Computed values

Task: estimate the vdW-DF2 result for Sn2GePb (No. 115).
Answer: V/N 39.7 A^3/atom

Q: What does DFT (PBE) give for LuFeO3 (lutetium iron oxide) (No. 185) (-2.4% uniaxial strain along [0001])?
A: The V/N is 12.0 A^3/atom.
When unstrained LuFeO3 (Pnma) is measured, the volume is 10.94 Å³/atom (diffraction).

Task: estimate the r2SCAN meta-GGA result for Au (No. 225).
Answer: V/N 17.6 A^3/atom
When it is measured, the volume is 16.88 Å³/atom (293 K, diffraction).

Task: estimate the DFT (PBE) result for η-AuSn4 (No. 68) (-1.5% biaxial strain in the (001) plane).
Answer: V/N 26.3 A^3/atom
Experimentally, unstrained AuSn4 (Aea2) has a volume of 24.84 Å³/atom (diffraction).

Q: What does SevenNet-l3i5+D3(BJ) (machine-learned potential) give for SiBr3 (C2/m)?
A: The V/N is 33.7 A^3/atom.
Measurements on it find a volume of 33.76 Å³/atom (173 K, diffraction).

Q: What does DFT (PBEsol) give for Hf3Si5C4Ge4 (No. 6)?
A: The V/N is 14.7 A^3/atom.

Q: What does r2SCAN meta-GGA give for YScInN3 (yttrium scandium indium nitride) (No. 156)?
A: The V/N is 12.9 A^3/atom.

Q: What does DFT-LDA give for orthorhombic CrVO4?
A: The V/N is 11.0 A^3/atom.
When it is measured, the volume is 11.38 Å³/atom (diffraction).

Task: estimate the PBE+U result for Fe4TiGeO8 (No. 119).
Answer: V/N 11.3 A^3/atom

Q: What does WC give for NaKNb2O6 (sodium potassium niobium oxide) (No. 146)?
A: The V/N is 12.7 A^3/atom.

Q: What does GFN1-xTB (tight binding) give for beta-Si3N4 (No. 176) (started as P63/m)?
A: The V/N is 11.3 A^3/atom.
As measured, it has a volume of 10.39 Å³/atom (150 K, diffraction).

Q: What does DFT (PBE) give for WCoNiPdSi8 (No. 160)?
A: The V/N is 14.6 A^3/atom.

Task: estimate the DFT (PBEsol) result for GeSiCSn (No. 156) (-2% biaxial strain in the (0001) plane).
Answer: V/N 17.7 A^3/atom

Q: What does MACE-MPA-0 (machine-learned potential) give for LaFePtGe2 (lanthanum iron platinum germanide) (No. 119) (-3% biaxial strain in the (001) plane)?
A: The V/N is 18.2 A^3/atom.

Q: What does PET-OMat-S (machine-learned potential) give for HfSiO4 (No. 216) (-3.6% uniaxial strain along [111])?
A: The V/N is 23.1 A^3/atom.
In experiments on unstrained HfSiO4 (I41/amd), the volume is 10.73 Å³/atom (diffraction).

Q: What does DFT (PBEsol) give for hcp Rh?
A: The V/N is 13.5 A^3/atom.
In the lab, Rh (Fm-3m) shows a volume of 13.75 Å³/atom (diffraction).

Q: What does DFT (PBEsol) give for the La-In compound LaIn6 (No. 125) (+1.5% uniaxial strain along [100])?
A: The V/N is 26.7 A^3/atom.

Task: estimate the PBE+D3(BJ) result for InGaP2 (indium gallium phosphide) (No. 156).
Answer: V/N 23.1 A^3/atom

Q: What does DFT (PBE) give for Ir2WTiO8 (iridium tungsten titanium oxide) (No. 6)?
A: The V/N is 11.1 A^3/atom.

Task: estimate the MACE-MPA-0 (machine-learned potential) result for cinnabar-type HgTe (at 4 GPa).
Answer: V/N 29.4 A^3/atom
Experiment gives HgTe (F-43m) at ambient pressure a volume of 33.50 Å³/atom (diffraction).

Q: What does DFT (PBEsol) give for wurtz-stannite Ag2CdGeS4?
A: The V/N is 22.3 A^3/atom.

Task: estimate the r2SCAN meta-GGA result for HfSi2 (P6/mmm).
Answer: V/N 16.2 A^3/atom
When HfSi2 (Cmcm) is measured, the volume is 16.23 Å³/atom (diffraction).

Task: estimate the DFT (PBEsol) result for Na2CuBiF6 (P4/mmm).
Answer: V/N 17.5 A^3/atom

Q: What does DFT (PBEsol) give for W3Mo2N5 (tungsten molybdenum nitride) (No. 38)?
A: The V/N is 10.0 A^3/atom.

Task: estimate the PBE+D3(BJ) result for HfZrSnS6 (hafnium zirconium tin sulfide) (No. 156) (+1% biaxial strain in the (0001) plane).
Answer: V/N 22.2 A^3/atom

Q: What does DFT (PBE) give for CaGa4O7 (C2/c) (-3% uniaxial strain along [001])?
A: The V/N is 13.9 A^3/atom.
In the lab, unstrained CaGa4O7 (C2/c) shows a volume of 13.36 Å³/atom (diffraction).

Task: estimate the SevenNet-0 (machine-learned potential) result for Ta3AlC2 MAX phase (-1.5% biaxial strain in the (10-10) plane).
Answer: V/N 13.2 A^3/atom
Experimentally, unstrained Ta3AlC2 (P63/mmc) has a volume of 13.32 Å³/atom (293 K, diffraction).

Q: What does GFN1-xTB (tight binding) give for GeSi5 (P3m1) (-2% uniaxial strain along [0001])?
A: The V/N is 22.1 A^3/atom.

Task: estimate the GFN1-xTB (tight binding) result for Ga5AlAs6 (Cm).
Answer: V/N 23.6 A^3/atom

Q: What does rVV10 give for cubic perovskite PbHfO3 (at 5 GPa)?
A: The V/N is 14.0 A^3/atom.
Experiment gives PbHfO3 (Pbam) at ambient pressure a volume of 14.10 Å³/atom (100 K, diffraction).

Q: What does MEAM (force field) give for SiC (No. 166)?
A: The V/N is 9.8 A^3/atom.
When SiC (24-layer polytype, R3m) is measured, the volume is 10.37 Å³/atom (diffraction).

Task: estimate the PET-OMat-S (machine-learned potential) result for TaZr2N3 (tantalum zirconium nitride) (No. 139).
Answer: V/N 11.7 A^3/atom